Simulation summary

trigonal InVSe4 [P3m1], ferromagnetic by PBE+D3(BJ) => net magnetization 0.15 μ_B/atom
hexagonal KZrPBr2 [P-6m2] by PBEsol => volume 30.8 A^3/atom
cubic Mn4N [P-43m] by PBE (remark: doubtful) => near-Fermi-level density of states (DOS, window half-width ≈ 0.2 eV) 1.298 states/eV per atom
ferroelectric LiTaO3 [R3c], +2.25% biaxial strain in the (0001) plane by PBEsol => theoretical smallest valence-to-conduction band gap at the same k-point 3.643 eV [observed: unstrained LiTaO3 (R3c): smallest direct gap 4.9 eV (298 K)]
tetragonal ordered Al0.5Ga0.5Sb [P-4m2] by PET-OMAD-S (machine-learned potential) => lowest optical phonon frequency at Γ (imaginary shown as negative) 59.84 cm^-1
monoclinic RuO4 [C2/c], at 4 GPa by r2SCAN+D3(BJ) => largest O–ligand distance in the first coordination shell 1.686 Å, volumetric strain -13.47 %
trigonal In2GaP2As [P3m1] by PBEsol => formation energy -0.22 eV atom⁻¹
monoclinic InGa5P6 [Cm] by GFN1-xTB (tight binding) => volume 22.9 A^3/atom
HfZr2Cr [Pmmm], -2% biaxial strain in the (010) plane by PBEsol => net magnetization 0.46 μ_B/atom
monoclinic In2Ga4P5As [Cm] by revPBE => m_e* 0.12 m0
Sn2Si3Ge5 [I-4m2] by WC (remark: doubtful: so small a gap may close between the k-points) => theoretical energy band gap 0.06 eV
rhombohedral LiBiF6 [R-3] by LDA => volume 12.0 A^3/atom [observed: volume 13.55 Å³/atom (diffraction)]